Calculated properties

compound  symmetry  system  expt.  functional  remark  result
CuCd(SeO3)2  P2_1/c, No. 14  on the r2SCAN structure  -  PBEsol-1/2  -  computed E_g (direct) 1.26 eV
chalcopyrite CuGaTe2  -  -  Young's modulus 60.4 GPa (chalcopyrite, ultrasound)  RPBE  -  isotropic shear modulus 23.3 GPa; polycrystalline Young's modulus E 58.9 GPa; Poisson's ratio of a randomly oriented polycrystal 0.263; elastic modulus C11 62.0 GPa; elastic modulus C12 31.2 GPa; elastic modulus C13 31.0 GPa
BaEr2CuO5  Pnma  -  -  GGA-PBE  of the electrons alone, at long wavelengths  refractive index n 2.53; optical birefringence 0.534
rock-salt KCl  Fm-3m, No. 225  -  refractive index 1.49 (at 1064 nm)  GGA-PBE  of the electrons alone, at long wavelengths  refractive index n 1.51; optical birefringence 0.000
K2Si2O5  Cc, No. 9  -  volume 15.15 Å³/atom (150 K, diffraction)  r²SCAN+D3  -  average volume per atom 15.0 Å3/atom
BiTeCl  P6_3mc, No. 186  -  formation enthalpy -165.2 kJ/mol (298 K, from decomposition vapour pressure data)  RPBE  -  formation energy -0.62 eV atom⁻¹
NiO  Fm-3m, No. 225  -  refractive index 2.37 (at 670.8 nm), size of the birefringence 0.003 (at 590 nm, thin layer, single antiferromagnetic domain below Néel temperature, optic axis [111], approximate)  revPBE  of the electrons alone, at long wavelengths  refractive index n 3.93; optical birefringence 0.000
Ag2CrO4  Pnma  -  volume 13.99 Å³/atom (diffraction)  PBE+U  -  average volume per atom 14.6 Å3/atom
wurtzite CdS  P6_3mc, No. 186  -  formation enthalpy -162 kJ/mol (α (hexagonal), 298 K)  DFT-LDA  -  formation energy -0.63 eV atom⁻¹
delafossite CuCrO2  -  -  highest zone-centre phonon 703 cm⁻¹ (3-layer polytype, powder, Raman)  B3LYP  without LO-TO splitting  ω_max(Γ) 694 1/cm
chalcopyrite ZnGeP2  I-42d, No. 122  -  volume 20.05 Å³/atom (diffraction)  GGA-PBEsol  -  average volume per atom 19.7 Å3/atom
KCN  Pmmn, No. 59  -  KCN (cubic, Fm-3m): bulk modulus 14.3 GPa (single crystal, 298 K, derived from single-crystal elastic constants)  PBE, Reuss's bound, as under hydrostatic pressure  -  bulk modulus B_0 15 GPa
Nd2Ti2O7  P2_1, No. 4  -  -  r²SCAN+D4  -  formation energy -3.65 eV atom⁻¹
lillianite (Pb3Bi2S6)  -  -  -  HSE06, corrected for spin-orbit coupling  it relaxed far from the starting structure  computed E_g (direct) 0.49 eV
wurtzite ZnS  P63mc  -  ZnS (phase not stated): formation enthalpy -206 kJ/mol, or -1.068 eV/atom (298 K)  GGA-PBE  -  formation energy -0.82 eV atom⁻¹
tetragonal BiOI  P4/nmm  -  smallest direct gap 1.94 eV (298 K, optical absorption)  r²SCAN  -  computed E_g (direct) 2.21 eV
Ba3Tb2P4S16  Pbcn, No. 60  -  volume 24.74 Å³/atom (293 K, diffraction)  vdW-DF-cx  -  average volume per atom 24.2 Å3/atom
CeCu2Si2  I4/mmm  -  a = 4.1, c = 9.924 Å (ThCr2Si2 type, powder, 300 K, X-ray diffraction)  r²SCAN0  -  unit-cell parameter a 4.101 angstrom; c-axis length 9.891 angstrom
MoI2  Cmce  -  a = 15.803, b = 12.562, c = 12.562 Å (diffraction, on the paper's own axes)  B3LYP  it relaxed far from the starting structure  unit-cell parameter a 18.538 angstrom; b lattice parameter 13.132 angstrom; c-axis length 13.130 angstrom
brucite Mg(OH)2  -  -  shear modulus 33.4 GPa (Brillouin elastic constants), C11 156.7 GPa (brucite, trigonal, single crystal, 300 K, Brillouin scattering), C12 44.4 GPa (brucite (CdI2-type, trigonal), single crystal, 300 K, Brillouin spectroscopy), C13 12 GPa (brucite, trigonal, single crystal, 300 K, Brillouin scattering)  optB86b-vdW  -  isotropic shear modulus 40.3 GPa; polycrystalline Young's modulus E 96.2 GPa; Poisson's ratio of a randomly oriented polycrystal 0.193; elastic modulus C11 161 GPa; elastic modulus C12 45.3 GPa; elastic modulus C13 12.6 GPa
Nb  Im-3m, No. 229  -  a = 3.307 Å (bcc)  rev-vdW-DF2  -  unit-cell parameter a 3.291 angstrom
zinc-blende AlAs  -  -  electronic permittivity 8.2 (zinc-blende)  GGA-PBE  -  electronic contribution to the dielectric constant 9.50
Eu3S4  I-43d, No. 220  -  volume 20.52 Å³/atom (diffraction)  PBE+D3  -  average volume per atom 21.5 Å3/atom
skutterudite CoAs3  Im-3, No. 204  -  -  optB88-vdW  -  isotropic shear modulus 83.5 GPa; polycrystalline Young's modulus E 201 GPa; Poisson's ratio of a randomly oriented polycrystal 0.201; elastic modulus C11 240 GPa; elastic modulus C12 47.7 GPa; elastic modulus C13 47.7 GPa
rock-salt SrTe  Fm-3m, No. 225  -  -  r²SCAN  -  formation energy -2.04 eV atom⁻¹
orthorhombic alpha-CuSCN  -  -  volume 16.53 Å³/atom (diffraction)  vdW-DF2  -  average volume per atom 18.1 Å3/atom
hcp Gd  -  -  volume 33.05 Å³/atom (106 K, diffraction)  HSEsol  -  average volume per atom 33.3 Å3/atom
PdTe2  P-3m1  -  a = 4.037 Å (trigonal 1T (CdI2 type), single crystal, X-ray diffraction)  revPBE+D3  -  unit-cell parameter a 4.023 angstrom; c-axis length 4.969 angstrom
AlBr3  P2_1/c, No. 14  -  formation enthalpy -511.3 kJ/mol, or -1.325 eV/atom (monoclinic, 298 K)  GGA-PBEsol  it relaxed far from the starting structure  formation energy -1.06 eV atom⁻¹
rutile ZnF2  -  -  a = 4.7, c = 3.13 Å (rutile)  optB86b-vdW  -  unit-cell parameter a 4.739 angstrom; c-axis length 3.157 angstrom
InTe  Fm-3m, No. 225  -  volume 29.22 Å³/atom (diffraction)  LAK  -  average volume per atom 32.6 Å3/atom
BaY2ZnO5  Pnma, No. 62  -  static permittivity 15.4 (ceramic, microwave frequency)  r²SCAN+rVV10  -  static ε_r 18.4